Calculated properties

We ran DFT (PBEsol) on the (100) surface of CoNiB2 (P21/m) (7.4 Å film) and found that its electron work function is 5.24 eV.
When the (11-20) surface of BaPtSb (P-6m2) (11.3 Å film) is calculated with DFT (PBEsol), the surface energy per unit area is 0.81 J/m2.
Experimentally, SiC (P63mc) has a band gap of 3.33 eV (2H, indirect). When wurtzite SiC is calculated with SCAN, the calculated widest band gap in the vicinity of the Fermi level is 2.651 eV and the calculated highest occupied to lowest unoccupied eigenvalue gap is 2.651 eV.
We ran DFT (PBEsol) on InGaS₂ (100) (Pmn2₁, #31) (5.7 Å film) and found that its E_vac − E_CBM is 4.75 eV.
We ran r2SCAN meta-GGA on scandium replacing thorium in BaThBr₆ (Pmma, #51) (1 in 4) and found that its total spin moment m_s of the cell is 1 μB and its maximum spin magnetic moment on a single atom is 0.137 μB.
When a neutral ruthenium monovacancy (site 7 of 8) in Ru₁₁Rh (Amm2, #38) (36-atom cell) is calculated with r2SCAN meta-GGA, the density of states N(E) averaged over approximately E_F ± 0.4 eV is 0.858 states/eV per atom.
When bulk Al2O3 (α, R-3c) is measured, the band gap is 8.8 eV (300 K). We ran HSE06@PBE on the (0001) surface of α-Al2O3 (R-3c) (8.7 Å film) and found that its calculated VBM–CBM gap is 6.57 eV.
When a neutral W vacancy (next to 2 Mo, 2 Ta and 4 W) in TaW5Mo2 (Pm) (32-atom cell) is calculated with r2SCAN meta-GGA, the density of states N(E) averaged over approximately E_F ± 0.4 eV is 0.502 states/eV per atom.
We ran WC on CdMnSe2 (Cm) and found that its calculated widest band gap in the vicinity of the Fermi level is 1.005 eV and its calculated highest occupied to lowest unoccupied eigenvalue gap is 1.005 eV.
We ran rev-vdW-DF2 on a sheet of AlSe (C2/m) (4 layers) and found that its calculated VBM–CBM gap is 1.35 eV.
In the lab, NaMnSb (P4/nmm) shows an ordered moment of 4.08 μB (powder, for Mn, 24 K, neutron diffraction). When NaMnSb (P4/nmm, #129) is calculated with PW91, the maximum spin magnetic moment on a single atom is 3.927 μB.
We ran r2SCAN meta-GGA on a neutral silicon antisite on the aluminum site in LiAlSi (P4/nmm, #129) (24-atom cell, from the pure elements) and found that its formation energy E_f is 0.84 eV.
When Al0.2Ga0.8Sb (alloy, F-43m) is measured, the band gap is 0.94 eV (300 K, cast ingot, p-type 8.6e17 to 2.8e18 cm-3, optical). When Ga4AlSb5 (Cm) is calculated with r2SCAN meta-GGA, the calculated widest band gap in the vicinity of the Fermi level is 0.656 eV and the calculated highest occupied to lowest unoccupied eigenvalue gap is 0.656 eV.
When a sheet of WMoO6 (Amm2) (1 layer) is calculated with DFT-LDA (remark: doubtful), the electron work function is 8.78 eV.
When vanadium replacing tin in CdTi₂SnO₆ (R3, #146) (1 in 4) is calculated with DFT (PBE), the total spin moment m_s of the cell is 3 μB and the maximum spin magnetic moment on a single atom is 2.319 μB.
When I substituting for Se (next to 3 Sc) in Pb2Sc2Se5 (P-3m1) (1 in 20) is calculated with rev-vdW-DF2, the energy of substitution is -0.23 eV.
When Ti₃CN₂ (001) (I4/mmm, #139) (12.7 Å film) is calculated with DFT (PBEsol), the electron work function is 3.04 eV.
When a neutral copper self-interstitial in CuInSSe (R3m, #160) (28-atom cell, from the pure elements) is calculated with SevenNet-0 (machine-learned potential), the formation energy E_f is 0.45 eV.
We ran DFT (PBE) on zinc replacing palladium in TiPdAlAs (Pmn2₁, #31) (25% Zn) and found that its density of states N(E) averaged over approximately E_F ± 0.4 eV is 0.738 states/eV per atom.
Experimentally, bulk TiO2 (rutile, P42/mnm) has a smallest direct gap of 3.2 eV. When the (001) surface of rutile TiO2 (P42/mnm) (5.9 Å film) is calculated with PW91, the calculated direct gap E_g,dir is 2.667 eV.
We ran DFT (PBEsol) on WTiO₄ (100) (Imm2, #44) (6.0 Å film) and found that its surface energy per unit area is 0.63 J/m2.
When titanium replacing aluminum in YInAlN₃ (P3m1, #156) (1 in 9) is calculated with DFT (PBE), the cell length a is 3.263 Å, the unit cell dimension c is 7.892 Å, the average nearest-neighbor distance at the 6-coordinate dopant site is 2.209 Å and the relative change in volume per atom is 0.300 %.
When a neutral O interstitial in AlCl3 (C2/m) (under -1.5% of biaxial strain in the (001) plane, 32-atom cell) is calculated with PBE+D3(BJ), the maximum displacement of a host atom from its unrelaxed position is 0.995 Å.
We ran DFT (PBEsol) on the (11-20) surface of MoRu (P-6m2) (4.1 Å film) and found that its average nearest-neighbor distance is 2.516 Å, its geometric slab thickness excluding atomic radii is 2.509 Å and its closest atom–atom distance is 2.478 Å.
In experiments on K3AuO (Pm-3m), a = 5.24 Å (diffraction). When K₃AuO (Pm3̄m, #221) is calculated with DFT (PBEsol), the cell length a is 5.205 Å, the density is 3.889 g/cm3, the average nearest-neighbor distance is 2.818 Å and the mean separation ⟨d⟩ between potassium and its 2 closest neighbors is 2.603 Å.
We ran DFT-LDA on the (001) surface of AgCuF4 (P21/c) (10.6 Å film) and found that its average nearest-neighbor distance is 1.874 Å, its geometric slab thickness excluding atomic radii is 9.519 Å and its closest atom–atom distance is 1.819 Å.
When a sheet of InSbTe3 is calculated with DFT (PBEsol) (remark: doubtful), the E_vac − E_CBM is 4.59 eV.
When a nanosheet of HfSnS₂Se₂ (P2/m, #10) (2 layers) is calculated with PBE+D3(BJ), the electron work function is 5.92 eV.
When CoFe (100) (C2/m, #12) (16.9 Å film) is calculated with DFT (PBE), the surface energy per unit area is 2.53 J/m2.
We ran DFT (PBEsol) on GeSiO₄ (100) (P4̄2₁m, #113) (4.3 Å film) and found that its ionization potential is 8.69 eV.
When ScSbSe₂Te (R3m, #160) is calculated with AM05, the calculated VBM–CBM gap is 0.26 eV.
When bulk In2O3 (cubic, Ia-3) is measured, the band gap is 2.8 eV (direct). When corundum-type In₂O₃ (0001) (7.3 Å film) is calculated with HSE06 hybrid DFT, the calculated direct gap E_g,dir is 3.082 eV.